DFT results

SCAN gives Au4Sn3Sb [I4/mmm] an average DOS within approximately ±0.2 eV of the Fermi level of 0.416 states/eV per atom. DFT (r2SCAN) gives CdHgMgTe4Zn [Pmm2, orthorhombic] a cell parameter a of 4.530 angstrom, a cell parameter along the b axis of 4.542 angstrom, a unit-cell edge length c of 12.90 angstrom, a ρ of 5.711 g/cm³, an average nearest-neighbor distance ⟨dNN⟩ of 2.762 angstrom and a minimum distance from Te to its nearest neighbors of 2.680 angstrom. MS-PBEl predicts that Sr2NaAuO4 [P4/mmm] has a mh* (harmonic average over directions) of 1.417 mₑ. DFT (r2SCAN) gives C5Ge4Si [Cm, monoclinic] (uniaxial strain ε = +1% along [010]) a maximum first-shell bond length around germanium of 2.021 angstrom and an average Poisson strain of -0.206 %. HSE06+D3 predicts that SSeSi [P21/c, monoclinic] has a calculated direct gap Eg,dir of 3.937 eV and a median optical excitation energy of 7.774 eV. WC predicts that CaF2 (calcium fluoride) [Fm-3m, cubic] (uniaxial strain ε = -0.5% along [111]) has a CBM effective mass of 0.55 mₑ. DFT (r2SCAN) gives O5PRbTi [Pna21, orthorhombic] (at p = 5 GPa) a softest optical mode frequency at q = 0 (negative if unstable) of 48.11 cm⁻¹. DFT (PBEsol) predicts that Re6CoNi intermetallic [P-6m2, hexagonal] has an average DOS within approximately ±0.2 eV of the Fermi level of 0.807 states/eV per atom. vdW-DF3-opt2 gives TiZnGa intermetallic [P63/mmc, hexagonal] a calculated E_gap of 0.00 eV. PET-OMAD-S+D3(BJ) (machine-learned potential) gives S4SeTi [P2/m, monoclinic] (-1.2% (100) biaxial strain) a strain energy Es of 2.653 meV per atom and an average in-plane normal stress (+ tensile, − compressive) of -1.971 GPa. MACE-MPA-0 (machine-learned potential) gives Zr2AlO (zirconium aluminum oxide) [P63/mmc, hexagonal] (remark: doubtful: it relaxed to a cell whose proportions differ from the given one's by over 8%) an isotropic shear modulus μ (Hill approximation) of 60.55 GPa, a polycrystalline Young's modulus (Hill) of 158.8 GPa, an elastic stiffness coefficient c11 of 212.4 GPa, an elastic stiffness coefficient c12 of 102.8 GPa, an elastic stiffness coefficient c13 of 115.3 GPa and an elastic stiffness coefficient c33 of 175.3 GPa. DFT (PBEsol) predicts that Ru6CoNi3 intermetallic [P4mm, tetragonal] has a calculated E_gap of 0.00 eV. hybrid DFT (HSE06) predicts that BaSr2Ag3O6 (barium strontium silver oxide) [C2/m, monoclinic] has a calculated E_gap of 0.00 eV. DFT (PBEsol) predicts that HgZnSe2 (mercury zinc selenide) [Ima2, orthorhombic] has a total energy with respect to the R3m-ordered phase of -6.864 meV per atom. DFT (LDA) predicts that Co4HfIn4Pd4Zr3 [P-43m, cubic] (at the lattice parameters of HfZr3Co4Ni4In4) has a calculated E_gap of 0.00 eV. DFT (PBEsol) gives LaN2OTa [Fmmm, orthorhombic] (initial space group C2/m) a formation energy from the elements of -2.08 eV per atom. DFT (r2SCAN) gives Mn4Co5 [I4/mmm] an incompressibility of 147 GPa. rev-vdW-DF2 predicts that Mo3S5Se [R3, rhombohedral] (remark: doubtful: this method may have relaxed the cell to another structure than the given one) has a CBM effective mass of 0.99 mₑ. hybrid DFT (HSE06) gives Al4As3In3P4 [R3m, rhombohedral] (at p = 1.5 GPa) a calculated direct gap Eg,dir of 1.693 eV. r²SCAN+SOC predicts that RuRhPtAl intermetallic [F-43m, cubic] has an average DOS within approximately ±0.2 eV of the Fermi level of 1.361 states/eV per atom. DFT (PBEsol) predicts that YCuSi (yttrium copper silicide) [P4/nmm, tetragonal] has an average DOS within approximately ±0.2 eV of the Fermi level of 0.381 states/eV per atom. DFT (PBEsol) predicts that CCr2N3Zr2 [Imm2, orthorhombic] (ferromagnetic (001) sheets with alternating magnetization) has a calculated E_gap of 0.00 eV. GAM gives MnIr4Ge6 (manganese iridium germanide) [I-42m, tetragonal] (at the lattice parameters of MnCo4Ge6) a net magnetization of 0.42 μ_B/atom. MACE-MPA-0 (machine-learned potential) predicts that Sc3Tl intermetallic [Pm-3m, cubic] has a formation energy from the elements of -0.20 eV per atom. DFT (r2SCAN) predicts that MgCdZn4Se6 (magnesium cadmium zinc selenide) [P3m1, trigonal] has an isotropic shear modulus μ (Hill approximation) of 23.47 GPa, a polycrystalline Young's modulus (Hill) of 62.19 GPa, an elastic stiffness coefficient c11 of 90.92 GPa, an elastic stiffness coefficient c12 of 44.82 GPa and an elastic stiffness coefficient c13 of 36.80 GPa. sX-LDA gives Mo2S2Se2Te2W [P3m1, trigonal] (P3m1 configuration, 8% heteroatomic pairs) a calculated E_gap of 0.00 eV. DFT (PBEsol) gives Mg4SSe4Zn [P1, triclinic] ([001] axis strained by -3%, remaining dimensions unchanged) a calculated direct gap Eg,dir of 2.387 eV. r²SCAN-L predicts that HfV2SiC4 [P3m1] has a formation energy from the elements of -0.12 eV per atom. HSE12 predicts that CoSi (cobalt silicide) [C2/m, monoclinic] has a calculated E_gap of 0.00 eV. DFT (LDA) predicts that VCrMnGe (vanadium chromium manganese germanide) [F-43m, cubic] (uniaxial strain ε = -3.6% along [110]) has a net magnetization of 0.00 μ_B/atom. PET-OMat-S (machine-learned potential) gives Zr4GaSiC2 [P-6m2] an elastic stiffness coefficient c44 of 89.44 GPa, a polycrystalline Poisson's ratio ν (Hill average) of 0.246, a longitudinal wave speed cL in a polycrystal of 6.140 km/s, a speed of sound (shear waves, polycrystal) of 3.564 km/s and a Debye temperature from elastic constants of 461.0 K. hybrid DFT (HSE06) gives CLiN [Pnma, orthorhombic] a V/N of 17.8 Å^3/atom. As measured, it has a volume of 17.69 Å³/atom (diffraction).